Simulation summary

PET-OMat-S (machine-learned potential) run on GeF₂ (space group P4₂/mnm, tetragonal) (remark: doubtful: it includes the strain energy of another functional's geometry) finished: energy relative to the P212121 phase = 126.0 meV per atom
HSE06@PBE run on Ge₅SiN₈ (space group I-4, tetragonal) finished: theoretical Eg^dir = 3.464 eV
GLLB-SC run on rock-salt RbI finished: electron effective mass m* = 0.38 m_0 [measured: electron mass = 0.72 m_e (polaron mass, cyclotron resonance)]
DFT (PBE) run on lanthanum lutetium aluminum oxide LaLuAl₂O₆ (space group I-42m, tetragonal) finished: volume per atom = 10.6 Å³/atom
DFT (PBEsol) run on CoFe intermetallic (space group Cmm2, orthorhombic), ε_biax = +3% in the (010) plane finished: theoretical bandgap energy = 0.00 eV [measured: unstrained CoFe (phase not stated): band gap = 0 eV (metallic, no gap)]
DFT (PBEsol) run on platinum palladium silicide PtPd₇Si₄ (space group Pmm2, orthorhombic), lattice fixed to that of PtNi₇Si₄ finished: density of states N(E) averaged over approximately EF ± 0.4 eV = 0.333 states/eV per atom
DFT (PBEsol) run on LaCuOSe (space group P4/nmm, tetragonal) finished: volume per atom = 17.4 Å³/atom [measured: volume = 18.19 Å³/atom (diffraction)]
rev-vdW-DF2 run on TeMo₃O₁₂ (space group Pm, monoclinic) finished: theoretical density = 5.026 g cm⁻³, mean NN distance = 1.803 Å, cell parameter a = 3.857 Å, unit-cell edge length b = 3.754 Å, c lattice constant = 13.86 Å, β angle of the conventional unit cell = 90.59 deg
DFT (PBE) run on Ti2SeS (space group P-6m2) finished: formation enthalpy = -1.26 eV/atom
DFT (PBEsol) run on tantalum tungsten silicide TaW₃Si₈ (space group Pmmm, orthorhombic) finished: volume per atom = 13.7 Å³/atom
optB88-vdW run on lead selenide PbSe, isolated sheet finished: valence band maximum below the vacuum level = 4.70 eV
MACE-MPA-0 (machine-learned potential) run on lanthanum silver lead silicide La₂AgPbSi₂ (space group Imm2, orthorhombic) finished: volume per atom = 25.5 Å³/atom